DFT results

formula & space group & system & method & remark & net moment [μB/atom] & observed \\
\hline
Re$_2$Pt$_2$Se$_5$Te$_3$ & P3m1 & - & rVV10 & - & 0.20 & - \\
CoRu$_5$ & Amm2 & - & HSE & - & 0.37 & - \\
CrNbCN & P4/mmm & - & r²SCAN & - & 0.00 & - \\
PuSi & Fm$\bar{3}$m & - & PBEsol+SOC & not the ground state & 2.12 & PuSi (Pnma): saturation moment per atom 0.165 μB (saturation magnetisation) \\
UCuAs$_2$ & P4/nmm & (001) biaxial strain, ε = +0.5% & HSE & - & 0.55 & UCuAs2 (P4/nmm): net moment 0.318 μB/atom (by magnetic measurements, on a single crystal) \\
CsVCl$_3$ & P6$_3$/mmc & (0001) biaxial strain, ε = +1% & vdW-DF2 & doubtful: the run may have ended in a false, metastable or unconverged electronic or spin state & 0.45 & - \\
Sr2NiO3Cl & P4/nmm & - & r2SCAN+rVV10 & - & 0.14 & - \\
Pu$_3$Cd & P4mm & - & HSE12s & - & 0.00 & - \\
L12 FePd3 & Pm-3m & - & r²SCAN & - & 1.11 & saturation moment per atom 1.09 μB (Cu3Au type, 0 K, ordered state) \\
Mg$_3$HfTi$_2$Pt$_6$ & Cmmm & - & AM05 & - & 0.08 & - \\
SrFeBi$_2$O$_6$ & R3 & uniaxial [0001] strain of +2% & r²SCAN & - & 0.40 & - \\
Co$_4$Rh$_5$Zn & P4/mmm & +2% axial strain along [100] at fixed cross-section & GGA-PBEsol & - & 0.83 & - \\
SrGdF$_5$ & P4/mmm & - & GGA-PBEsol & - & 1.00 & - \\
MnCN$_2$ & P$\bar{6}$m2 & - & r²SCAN & - & 0.00 & - \\
MnFeCo$_2$Si$_2$ & Pmc2$_1$ & - & GGA-PBEsol & - & 0.90 & - \\
CoAu2SnIn & P3m1 & - & GGA-PBEsol & - & 0.18 & - \\
RuCo$_8$ & I4/mmm & - & GGA-PBEsol & - & 1.51 & - \\
Gd$_2$MoO$_6$ & I$\bar{4}$2m & 16 GPa & HSE & - & 1.56 & - \\
PtNi$_8$ & I4/mmm & - & HSE & - & 0.81 & - \\
Rh$_3$VAs$_4$ & Pm & - & r2SCAN+SOC & - & 0.19 & - \\
MnFe$_4$Pt$_3$Ni$_4$ & Pmmm & - & PBEsol+SOC & - & 1.52 & - \\
Cs2MoOBr5 & I4mm & - & r2SCAN+rVV10 & - & 0.11 & - \\
HfTa2Fe3 & P4/mmm & on the lattice of NbTa2Fe3 & TPSS & - & 0.32 & - \\
Mg$_3$HfTi$_2$Ag$_6$ & Cmmm & - & HSE & - & 0.27 & - \\